DFT results

PET-OMAD-S (machine-learned potential) predicts that AlAs$_{2}$Bi$_{2}$In$_{3}$ [No. 42] has a minimum optical phonon frequency ω$_{min}$ at the Γ point (imaginary modes negative) of 34.36 cm-1.

rVV10 gives ZrRuI6 [P31m] an electron band mass of 1.20 m_0.

hybrid DFT (HSE06) gives Cl$_{2}$IPZn$_{3}$ [No. 6] a calculated direct gap E$_{g}$,dir of 2.838 eV.

DFT (r2SCAN) predicts that CaO$_{8}$TiV$_{2}$ [No. 119] has a minimum optical phonon frequency ω$_{min}$ at the Γ point (imaginary modes negative) of 63.10 cm-1.

DFT (LDA) predicts that Pt [Cmcm] has a volume of 15 Å3/atom. Experimentally, Pt (Fm-3m) has a volume of 15.08 Å³/atom (diffraction).

TASK predicts that MgBe2Zn2Se5 [R3m] has an electron band mass of 0.23 m_0.

DFT (LDA) gives Pb$_{2}$SSe [No. 141] a calculated direct gap E$_{g}$,dir of 0.181 eV. As measured, PbS0.5Se0.5 (alloy, Fm-3m) has a band gap of 0.33 eV (300 K).

DFT (LDA) gives CuPdScSn [No. 216] (remark: without LO-TO splitting) a top zone-centre optical mode of 228 cm-1.

DFT (r2SCAN) gives Ge$_{6}$PbSi [No. 82] (+1% equibiaxial strain in (001)) (remark: without LO-TO splitting) a top zone-centre optical mode of 356 cm-1.

AM05 predicts that Ga$_{3}$InP$_{3}$Sb [No. 156] has a calculated bandgap of 0.0 eV.

DFT-PBEsol gives Hg$_{4}$Se$_{3}$Te [No. 160] (-1.2% equibiaxial strain in (11-20)) a volume of 30 Å3/atom.

hybrid DFT (HSE06) predicts that AlCu$_{3}$In$_{2}$O$_{6}$ [No. 12] has an electron band mass of 0.51 m_0.

DFT (LDA) predicts that CdSnSe [P3m1] has an E$_{f}$ of -0.2 eV atom⁻¹.

DFT (r2SCAN) predicts that Fe$_{7}$Mn [No. 225] (remark: without LO-TO splitting) has a top zone-centre optical mode of 328 cm-1.

DFT (r2SCAN) predicts that Ti5Cr [P4/mmm] has an electronic density of states near the Fermi level (within about 0.2 eV) of 1.639 states/eV per atom.

DFT-PBEsol gives Y2Rh3Zn [R-3m] an electronic density of states near the Fermi level (within about 0.2 eV) of 0.582 states/eV per atom, a VRH shear modulus G of 50.24 GPa, an E$_{VRH}$ of 135.2 GPa, a stiffness matrix element C11 of 230.7 GPa, a stiffness matrix element C12 of 92.56 GPa and a stiffness matrix element C13 of 105.0 GPa.

DFT-PBEsol predicts that titanium monoxide (TiO) [No. 187] (remark: without LO-TO splitting) has a top zone-centre optical mode of 525 cm-1.

DFT (r2SCAN) predicts that AgCaEuMg [No. 216] (remark: not the ground state) has a calculated bandgap of 0.0 eV.

DFT-PBEsol predicts that CdS$_{3}$SeZn$_{3}$ [No. 160] has an electron band mass of 0.13 m_0.

DFT (r2SCAN) predicts that Ta2Si [I4/mcm] (+1.5% biaxial strain in the (001) plane) (remark: without LO-TO splitting) has a top zone-centre optical mode of 448 cm-1.

optB88-vdW gives La2CdSi [Fm-3m] (remark: without LO-TO splitting) a top zone-centre optical mode of 184 cm-1.

PET-OMAD-S+D3(BJ) (machine-learned potential) predicts that Ag$_{2}$Br$_{2}$Cl$_{4}$Hf [No. 12] has a bulk modulus K of 23 GPa.

rev-vdW-DF2 predicts that RuTa$_{2}$ [No. 164] (remark: doubtful: it includes the strain energy of another functional's geometry) has an E$_{f}$ of -0.3 eV atom⁻¹.

rev-vdW-DF2 gives CuPt$_{2}$Zn [No. 119] an electronic density of states near the Fermi level (within about 0.2 eV) of 0.638 states/eV per atom and a mean Fermi velocity ⟨v$_{F}$⟩ of 4.164 10⁵ m/s.